According to MACE-MPA-0 (machine-learned potential), geikielite (MgTiO3) (space group R-3) has a volume of 11 Å³/atom. In the lab, MgTiO3 (R-3) shows a volume of 10.26 Å³/atom (diffraction).
According to GGA-PBE, monoclinic Ag₂As₂S₃Se₃ (space group Cm) has a volume of 26 Å³/atom.
At the MACE-MPA-0 (machine-learned potential) level, karrooite (MgTi2O5) (space group Cmcm) shows a volume of 12 Å³/atom. Experiment gives it a volume of 11.37 Å³/atom (diffraction).
At the GGA-PBE level, chalcopyrite copper indium diselenide (space group I4̄2d) shows a volume of 26 Å³/atom. As measured, it has a volume of 24.29 Å³/atom (diffraction).
According to PET-OMat-S (machine-learned potential), Ni2Cu5 (space group R-3m) has a volume of 11 Å³/atom.
At the MACE-MPA-0+D3(BJ) (machine-learned potential) level, W2SSe3 (space group P21/m) shows a volume of 20 Å³/atom.
According to GGA-PBEsol, orthorhombic B₄Co₃FeNi₄ (space group Amm2) has a volume of 8 Å³/atom.
According to LDA, Na2SeO4 (space group Fddd) has a volume of 13 Å³/atom. As measured, it has a volume of 13.94 Å³/atom (diffraction).
At the GGA-PBE level, orthorhombic Al₅As₄GaSb₂ (space group Pmm2) shows a volume of 26 Å³/atom.
At the GGA-PBEsol level, monoclinic GeO₆Si₂ (space group C2) shows a volume of 13 Å³/atom.
At the PET-OMAD-S (machine-learned potential) level, rhombohedral GaIn₄Sb₅ (space group R3m) shows a volume of 33 Å³/atom.
According to rVV10, monoclinic AsS₃Sb (space group C2/m) has a volume of 24 Å³/atom.
According to LDA, tetragonal STO has a volume of 11 Å³/atom. When SrTiO3 (I4/mcm) is measured, the volume is 11.84 Å³/atom (diffraction).
At the PET-OMAD-S (machine-learned potential) level, Pb4SnS5 (space group I4/mmm) shows a volume of 25 Å³/atom.
At the GGA-PBE level, cubic H₄LiNa₃ (space group Pm3̄m) shows a volume of 13 Å³/atom.
At the GFN1-xTB (tight binding) level, Ge2CSi7 (space group P1) shows a volume of 20 Å³/atom.